r2SCAN predicts that DyLiO2 (space group P21/c) has a mean atomic volume of 12.9 Å^3/atom. In the lab, it shows a volume of 13.18 Å³/atom (diffraction).

LDA predicts that CuZr3 (space group P4/mmm) has a mean atomic volume of 18.9 Å^3/atom.

r2SCAN+rVV10 predicts that Ba(SH)2 (barium hydrosulfide) (space group P21/m) has a mean atomic volume of 22.9 Å^3/atom.

r2SCAN gives AgAs3O12Ti2 (space group R-3c) a mean atomic volume of 14.3 Å^3/atom.

r2SCAN+rVV10 predicts that LiF (lithium fluoride) has a mean atomic volume of 7.8 Å^3/atom. Measurements on it find a volume of 8.17 Å³/atom (diffraction).

r2SCAN predicts that ThSi2-type yttrium disilicide has a mean atomic volume of 19.2 Å^3/atom. As measured, YSi2 (P6/mmm) has a volume of 17.53 Å³/atom (diffraction).

r2SCAN gives CsTaWN4 (space group P31c) a mean atomic volume of 21.5 Å^3/atom.

r2SCAN+rVV10 gives As2KNi2 (space group I4/mmm) a mean atomic volume of 19.5 Å^3/atom.

r2SCAN predicts that Ca2LiO10Ta3 (space group I-4m2) has a mean atomic volume of 13.1 Å^3/atom.

r2SCAN gives C3OZr4 (space group Pm-3m) a mean atomic volume of 12.8 Å^3/atom.

r2SCAN gives KTh2V3O12 (space group I41/a) a mean atomic volume of 13.3 Å^3/atom.

PBE predicts that Co3Ge2Y (space group P6/mmm) has a mean atomic volume of 14.7 Å^3/atom.

r2SCAN+rVV10 predicts that Sr2Ca3Ga5Si5 (space group P-6m2) has a mean atomic volume of 22.2 Å^3/atom.

r2SCAN+rVV10 gives CaNaS4Ta (space group Pnma) a mean atomic volume of 25.9 Å^3/atom.

r2SCAN+rVV10 gives Bi2STe2 (space group C2/m) a mean atomic volume of 32.1 Å^3/atom. Experiment gives Bi2STe2 (R-3m) a volume of 32.48 Å³/atom (diffraction).

r2SCAN predicts that LiPtIn2 (space group Fm-3m) has a mean atomic volume of 17.5 Å^3/atom.